[HSE06] KCd2F5 in Immm: theoretical minimum direct band gap = 5.819 eV
[HSE06+D3] InGaS2 in Cm, freestanding sheet, 3 layers: theoretical minimum direct band gap = 2.951 eV
[r2SCAN] Sn5GeSe6(010) surface in C2/m, 12.5 Å film: theoretical minimum direct band gap = 0.962 eV
[HSEsol] SnPtO4(100) surface in Cmmm, 13.1 Å film: theoretical minimum direct band gap = 1.285 eV
[r2SCAN] SrBiO2Cl(010) surface in P2_1/m, 8.4 Å film: theoretical minimum direct band gap = 3.720 eV; vs experimental value: bulk SrBiO2Cl (Cmcm): band gap 3.5 eV (powder)
[PBEsol+D3(BJ)] SbSeCl in C2/m, sheet, 2 layers: theoretical minimum direct band gap = 1.169 eV
[PBEsol] LiMgBN2 in I-4m2: theoretical minimum direct band gap = 3.447 eV
[HSE06] B3PAsSb in Cm, (010) surface, 3.4 Å film: theoretical minimum direct band gap = 2.309 eV